Computed values

MS2 gives ordered PbSe$_{0.25}$Te$_{0.75}$ [P4/mmm] a calculated direct gap E$_g$,dir of 0.444 eV.

B3LYP gives Ca3Sb2 [P-3m1] a calculated direct gap E$_g$,dir of 2.062 eV.

HSE06 gives Zn$_3$SSe$_2$ [P3m1] a calculated direct gap E$_g$,dir of 2.478 eV.

MS2 gives LaPO$_3$ [R3m] (lattice fixed to that of LaAsO$_3$) a calculated direct gap E$_g$,dir of 3.607 eV.

r2SCAN predicts that ordered In$_{0.2}$Ga$_{0.8}$Sb [R3m] (remark: doubtful: the gap is so narrow that the bands may be crossed or inverted) has a calculated direct gap E$_g$,dir of 0.055 eV.

As measured, unstrained HfO2 (phase not stated) has a smallest direct gap of 5.9 eV. PBEsol gives hafnium oxide [C2/m] (lattice fixed to that of TiO$_2$) a calculated direct gap E$_g$,dir of 4.665 eV.

LAK predicts that HfCaN$_2$ [I$\bar{4}$2d] has a calculated direct gap E$_g$,dir of 3.288 eV.

In the lab, unstrained As2Te3 (C2/m) shows a band gap of 0.43 eV. HSE06+D3(BJ) predicts that α-As2Te3 [C2/m] (-3% uniaxial strain along [001]) has a calculated direct gap E$_g$,dir of 0.734 eV, a strain energy of 3.660 meV/atom and a stress along the uniaxial loading direction (positive for tension) of -1.410 GPa.

vdW-DF-cx predicts that Sr$_2$TeI$_2$ [P$\bar{3}$m1] (biaxial ε$_∥$ = +2%, (0001) plane) has a calculated direct gap E$_g$,dir of 3.522 eV.

SCAN gives ZnBeTe$_2$ [P$\bar{4}$m2] (uniaxial [001] strain of +0.75%) a calculated direct gap E$_g$,dir of 2.379 eV.

Measurements on unstrained SiC (cubic, F-43m) find a smallest direct gap of 6.0 eV (300 K). HSEsol gives 27R-silicon carbide (biaxial ε$_∥$ = +0.8%, (0001) plane) a calculated direct gap E$_g$,dir of 4.140 eV.

HSEsol+SOC predicts that Mg2Zn3Se4Te [Imm2] has a calculated direct gap E$_g$,dir of 1.990 eV.